Computed values

KF [Fm-3m], at 5 GPa by GGA-PBE -> Voigt-Reuss-Hill Poisson ratio ν_VRH 0.326, longitudinal sound speed in the polycrystalline material 5.399 km s⁻¹, shear sound speed (polycrystalline) 2.746 km s⁻¹, elastic Debye temperature θ_D 352.4 K [experimental value: KF (Fm-3m) at ambient pressure: Poisson's ratio 0.274 (298 K), Debye temperature 336 K (measured at about half the Debye temperature); KF (NaCl structure, Fm-3m) at ambient pressure: longitudinal speed of sound 4.63 km/s (polycrystal, derived from elastic constants and density, VRH average); KF (rock salt, Fm-3m) at ambient pressure: transverse speed of sound 2.571 km/s (295 K, Hill average of single-crystal constants, ultrasonic pulse)]